Calculated properties

Cd5SSe4 (R3m) by PBEsol → mass density 5.489 g cm⁻³, average nearest-neighbor distance 2.602 Å, cell parameter a 4.269 Å, c-axis lattice parameter 52.33 Å, average distance from the Cd site to its 4 nearest neighbors 2.616 Å
Ga3N2As (P3m1) by r2SCAN → mass density 5.850 g cm⁻³, average nearest-neighbor distance 2.030 Å, cell parameter a 3.439 Å, c-axis lattice parameter 8.652 Å, average distance from the N site to its 4 nearest neighbors 2.036 Å
GeGa2Te4 (I-4m2) by PBEsol → mass density 6.458 g cm⁻³, average nearest-neighbor distance 2.783 Å, cell parameter a 5.750 Å, c-axis lattice parameter 11.24 Å, average distance from the Ga site to its 6 nearest neighbors 2.841 Å
cubic perovskite PbSnO3 (Pm-3m) by PBEsol → mass density 9.173 g cm⁻³, average nearest-neighbor distance 2.206 Å, cell parameter a 4.075 Å, average distance from the Pb site to its 12 nearest neighbors 2.882 Å [observed: PbSnO3 (phase not stated): density 8.1 g/cm³]
CaSeO4 (I41/a) by PBEsol → mass density 4.127 g cm⁻³, average nearest-neighbor distance 1.787 Å, cell parameter a 5.043 Å, c-axis lattice parameter 11.59 Å, average distance from the Se site to its 4 nearest neighbors 1.660 Å [observed: density 3.93 g/cm³ (tetragonal), a = 5.054, c = 11.678 Å (single crystal, single-crystal X-ray diffraction)]
Zr6VTe2 (P-62m) by LDA → mass density 7.689 g cm⁻³, average nearest-neighbor distance 2.795 Å, cell parameter a 7.683 Å, c-axis lattice parameter 3.606 Å, average distance from the V site to its 6 nearest neighbors 2.598 Å
Ti4S5TeSe2 (Cm) by r2SCAN → mass density 4.082 g cm⁻³, average nearest-neighbor distance 2.453 Å, cell parameter a 12.23 Å, b-axis lattice constant 7.148 Å, c-axis lattice parameter 7.113 Å, β angle of the conventional unit cell 123.5 degrees
NbC (P-6m2) by PBEsol → mass density 7.675 g cm⁻³, average nearest-neighbor distance 2.258 Å, cell parameter a 3.029 Å, c-axis lattice parameter 2.856 Å, average distance from the Nb site to its 6 nearest neighbors 2.258 Å [observed: NbC (face-centred cubic, Fm-3m): density 7.8 g/cm³]
Mg (Fm-3m) by PBEsol → mass density 1.782 g cm⁻³, average nearest-neighbor distance 3.176 Å, cell parameter a 4.491 Å, average distance from the Mg site to its 12 nearest neighbors 3.176 Å [observed: Mg (phase not stated): density 1.74 g/cm³ (hexagonal)]
BaPbZr2O6 (P4mm) by r2SCAN → mass density 7.034 g cm⁻³, average nearest-neighbor distance 2.207 Å, cell parameter a 4.179 Å, c-axis lattice parameter 8.422 Å, average distance from the Zr site to its 6 nearest neighbors 2.098 Å
AgCuAuSn (F-43m) by PBEsol → mass density 11.84 g cm⁻³, average nearest-neighbor distance 2.810 Å, cell parameter a 6.489 Å, average distance from the Au site to its 8 nearest neighbors 2.810 Å
RuCoAgAl (F-43m) by PBE → mass density 8.672 g cm⁻³, average nearest-neighbor distance 2.637 Å, cell parameter a 6.090 Å, average distance from the Co site to its 8 nearest neighbors 2.637 Å
InGaN2 (P3m1) by PBE → mass density 6.345 g cm⁻³, average nearest-neighbor distance 2.017 Å, cell parameter a 3.398 Å, c-axis lattice parameter 5.562 Å, average distance from the Ga site to its 4 nearest neighbors 2.025 Å
LiAuCuIn (F-43m) by PBEsol → mass density 10.46 g cm⁻³, average nearest-neighbor distance 2.701 Å, cell parameter a 6.238 Å, average distance from the In site to its 8 nearest neighbors 2.701 Å
Ta2NbPO2 (Pm) by PBEsol → mass density 10.80 g cm⁻³, average nearest-neighbor distance 2.187 Å, cell parameter a 5.041 Å, b-axis lattice constant 3.127 Å, c-axis lattice parameter 5.574 Å, β angle of the conventional unit cell 115.0 degrees
NbV (Pm-3m) by PBEsol → mass density 7.800 g cm⁻³, average nearest-neighbor distance 2.709 Å, cell parameter a 3.129 Å, average distance from the V site to its 8 nearest neighbors 2.709 Å
Hf3Co3GeSi2 (P-62m) by PBE → mass density 10.53 g cm⁻³, average nearest-neighbor distance 2.515 Å, cell parameter a 6.296 Å, c-axis lattice parameter 3.865 Å, average distance from the Hf site to its 7 nearest neighbors 2.723 Å
bcc W, -3% biaxial strain in the (001) plane by PBE → mass density 19.65 g cm⁻³, average nearest-neighbor distance 2.724 Å, minimum first-shell coordination distance d_min of W 2.724 Å, distance from tungsten to the furthest atom in its first coordination sphere 2.724 Å, perpendicular strain ε⊥ along the (001) normal 2.542 % [observed: unstrained W (cubic, Im-3m): density 19.3 g/cm³]
AgPd2Sn (F-43m) by PBE → mass density 10.55 g cm⁻³, average nearest-neighbor distance 2.821 Å, cell parameter a 6.515 Å, average distance from the Pd site to its 8 nearest neighbors 2.821 Å
Sn3GeO8 (I-42m) by PBE → mass density 6.840 g cm⁻³, average nearest-neighbor distance 1.947 Å, cell parameter a 4.991 Å, c-axis lattice parameter 10.85 Å
Pb3Ge2Sn (P3m1) by PBE → mass density 6.954 g cm⁻³, average nearest-neighbor distance 2.803 Å, cell parameter a 4.590 Å, c-axis lattice parameter 11.59 Å, average distance from the Pb site to its 4 nearest neighbors 2.896 Å
Sr2RuO2S2 (I4/mmm) by PBEsol → mass density 5.213 g cm⁻³, average nearest-neighbor distance 2.337 Å, cell parameter a 4.025 Å, c-axis lattice parameter 14.64 Å, average distance from the Ru site to its 4 nearest neighbors 2.013 Å
YScInN3 (Cmcm) by PBE → mass density 6.100 g cm⁻³, average nearest-neighbor distance 2.286 Å, cell parameter a 4.739 Å, b-axis lattice constant 14.07 Å, c-axis lattice parameter 4.748 Å
In3Ga3P4Sb2 (P3m1) by PBEsol → mass density 5.005 g cm⁻³, average nearest-neighbor distance 2.504 Å, cell parameter a 4.149 Å, c-axis lattice parameter 20.50 Å, average distance from the P site to its 4 nearest neighbors 2.508 Å
Cu2FeSe3 (P-6m2) by PBE (remark: not the ground state) → mass density 5.617 g cm⁻³, average nearest-neighbor distance 2.392 Å, cell parameter a 4.036 Å, c-axis lattice parameter 17.59 Å, average distance from the Fe site to its 4 nearest neighbors 2.428 Å
Ge5Sn (I-4m2) by PBEsol → mass density 5.381 g cm⁻³, average nearest-neighbor distance 2.505 Å, cell parameter a 4.119 Å, c-axis lattice parameter 17.53 Å, average distance from the Sn site to its 4 nearest neighbors 2.606 Å
LaPt2Zn (P6_3/mmc) by PBEsol → mass density 13.41 g cm⁻³, average nearest-neighbor distance 2.737 Å, cell parameter a 5.549 Å, c-axis lattice parameter 16.56 Å, average distance from the Pt site to its 7 nearest neighbors 2.705 Å
NbMo3Se2Te6 (Imm2) by rVV10 → mass density 7.038 g cm⁻³, average nearest-neighbor distance 2.713 Å, cell parameter a 3.572 Å, b-axis lattice constant 27.98 Å, c-axis lattice parameter 6.159 Å, average distance from the Nb site to its 6 nearest neighbors 2.811 Å
TiSi2O6 (C222), P2 order with 67% unlike pairs by LDA → mass density 2.390 g cm⁻³, average nearest-neighbor distance 1.634 Å, cell parameter a 5.347 Å, b-axis lattice constant 8.928 Å, c-axis lattice parameter 11.64 Å
NaInPCl (P-6m2) by PBE → mass density 2.745 g cm⁻³, average nearest-neighbor distance 2.576 Å, cell parameter a 5.262 Å, c-axis lattice parameter 5.152 Å, average distance from the Na site to its 2 nearest neighbors 2.576 Å
Pb2NiN2 (I4/mmm) by rev-vdW-DF2 → mass density 9.550 g cm⁻³, average nearest-neighbor distance 2.021 Å, cell parameter a 3.845 Å, c-axis lattice parameter 11.79 Å, average distance from the Ni site to its 2 nearest neighbors 1.750 Å
Hg4Zn4S7Se (P3m1) by PBE → mass density 5.953 g cm⁻³, average nearest-neighbor distance 2.452 Å, cell parameter a 4.049 Å, c-axis lattice parameter 26.86 Å, average distance from the Hg site to its 4 nearest neighbors 2.558 Å